Q: What does PET-OMat-S (machine-learned potential) give for GdNaInHg in P4/nmm (remark: without LO-TO splitting)?
A: The maximum zone-center phonon frequency (no LO-TO splitting) is 171 cm^-1.

Task: estimate the DFT (PBEsol) result for SnSi5C6 in R3 (-1.6% biaxial strain in the (0001) plane).
Answer: average volume per atom 10.9 Å^3/atom

Task: estimate the PW91 result for Ti2ScKO6 in Amm2 (remark: doubtful).
Answer: m_e* 2.07 mₑ

Task: estimate the DFT (PBE) result for TaAlO4 in C2/m (-1% uniaxial strain along [010]).
Answer: m_h* (harmonic average over directions) 2.801 mₑ, E(ε) − E(0) 1.143 meV per atom and uniaxial stress (+ tensile, − compressive) -2.830 GPa

Task: estimate the DFT (PBEsol) result for MoCu in R-3m.
Answer: ΔH_f 0.34 eV atom⁻¹

Task: estimate the MACE-MPA-0 (machine-learned potential) result for Pt4SiGe3 in R3 (remark: without LO-TO splitting).
Answer: maximum zone-center phonon frequency (no LO-TO splitting) 213 cm^-1

In experiments on unstrained CdS (P63mc), the volume is 25.12 Å³/atom (diffraction).
Task: estimate the DFT (PBEsol) result for wurtzite CdS in P6_3mc (+1.2% uniaxial strain along [0001]).
Answer: average volume per atom 24.8 Å^3/atom

Task: estimate the TPSS result for Mn2CoPd in P4/mmm.
Answer: average volume per atom 13.1 Å^3/atom

Q: What does SevenNet-0 (machine-learned potential) give for BiLiGe2O6 in P4/mmm?
A: The VRH shear modulus G is 90.54 GPa, the E_VRH is 230.2 GPa, the elastic stiffness c11 is 274.5 GPa, the elastic stiffness c12 is 100.9 GPa, the elastic stiffness c13 is 124.3 GPa and the elastic stiffness c33 is 259.9 GPa.

Q: What does WC give for Nb2MgSr3O9 in P-3m1 (-0.5% uniaxial strain along [11-20])?
A: The m_e* is 0.66 mₑ.

Q: What does DFT (PBE) give for K2TaNbO6 in R3m (-1.5% biaxial strain in the (0001) plane)?
A: The m_e* is 0.50 mₑ.

Experimentally, RuS2 (Pa-3) at ambient pressure has a band gap of 1.38 eV.
Q: What does GW (G₀W₀@PBEsol) give for laurite (RuS2) (at 6 GPa)?
A: The calculated band gap is 0.71 eV.

Task: estimate the DFT (r2SCAN) result for hexagonal close-packed Pd (+2% biaxial strain in the (10-10) plane) (remark: without LO-TO splitting).
Answer: maximum zone-center phonon frequency (no LO-TO splitting) 194 cm^-1

Q: What does DFT (PBE) give for Mg6S5Se in P3m1?
A: The crystallographic density D_x is 2.252 g/cm3, the ⟨d_NN⟩ is 2.474 Å, the lattice constant a is 4.066 Å, the cell parameter along the c axis is 19.83 Å and the mean distance d_avg of the 4 nearest atoms from the Mg site is 2.487 Å.

Measurements on unstrained NaF (NaCl structure, Fm-3m) find a band gap of 11.6 eV.
Q: What does PBE0@PBE give for rock-salt NaF (-1% biaxial strain in the (111) plane)?
A: The calculated lowest direct bandgap is 9.086 eV.

Task: estimate the PBE+D3 result for Cd2SeTe in P3m1 (+1.6% biaxial strain in the (0001) plane).
Answer: E(ε) − E(0) 3.452 meV per atom and mean in-plane normal stress in the tension-positive convention 1.067 GPa

Q: What does MACE-MPA-0 (machine-learned potential) give for Ni6CoPt in P4/mmm?
A: The VRH shear modulus G is 100.1 GPa, the E_VRH is 261.0 GPa, the elastic stiffness c11 is 309.5 GPa, the elastic stiffness c12 is 180.0 GPa, the elastic stiffness c13 is 176.6 GPa and the elastic stiffness c33 is 309.7 GPa.

Q: What does HSE06@PBE give for Y2O2Te in I4/mmm (+2% biaxial strain in the (001) plane, other dimensions held)?
A: The calculated lowest direct bandgap is 2.984 eV.

Task: estimate the BLYP result for AlRu2Ti in Fm-3m (on the lattice of TiNi2Al).
Answer: DOS near E_F (about ±0.2 eV) 0.830 states/eV per atom and Fermi-surface average of v_F 3.572 10⁵ m/s

Task: estimate the DFT (r2SCAN) result for Mg2C in Fm-3m.
Answer: average volume per atom 13.2 Å^3/atom

Q: What does mBJ give for ZnCd3S4 in P3m1 (-2.4% biaxial strain in the (0001) plane)?
A: The calculated band gap is 2.74 eV.

Q: What does DFT (r2SCAN) give for Sr2TiSnO6 in I4/m?
A: The m_e* is 0.62 mₑ.

Q: What does DFT (PBEsol) give for a sheet of CoCl2?
A: The vacuum work function is 5.86 eV.

Q: What does SevenNet-l3i5 (machine-learned potential) give for Ge3Si7 in Cm (-1.6% uniaxial strain along [010])?
A: The E(ε) − E(0) is 2.016 meV per atom and the uniaxial stress (+ tensile, − compressive) is -1.873 GPa.